First-principles data

[LDA] Pd6TlBBi [No. 174]: density of states within about 0.2 eV of the Fermi level = 0.365 states/eV per atom
[PBEsol] ScTlS2 [No. 194], biaxially strained by -1% in the (10-10) plane: volume = 21.9 Å³ per atom
[SCAN] In2Ga2AlAs5 [No. 160], biaxially strained by +3% in the (0001) plane (remark: doubtful: the gap is so narrow that the bands may be crossed or inverted): calculated smallest direct gap = 0.116 eV
[MACE-MPA-0 (machine-learned potential)] ordered Zr0.5Ti0.5O2 [No. 13], biaxially strained by +2% in the (010) plane, cell otherwise fixed: energy relative to the unstrained cell = 11.32 meV/atom, mean in-plane stress, positive in tension = 6.512 GPa
[PET-OMat-S (machine-learned potential)] RhCo [No. 156] (remark: not the ground state; without LO-TO splitting): highest zone-center phonon = 267 cm⁻¹
[r²SCAN+D3(BJ)] GaBP2 [No. 115]: hole mass (harmonic mean over directions) = 0.244 m_e, shear modulus (Hill average) = 89.00 GPa, Young's modulus (Hill average) = 215.2 GPa, elastic constant C11 = 245.7 GPa, elastic constant C12 = 35.12 GPa
[PBEsol] Li2NbBiO6 [No. 146], biaxially strained by -1.5% in the (0001) plane, cell otherwise fixed: electron effective mass = 0.60 electron masses
[LDA] tin [No. 74]: volume = 26.0 Å³ per atom; vs experiment: Sn (I41/amd): volume = 27.05 Å³/atom (diffraction)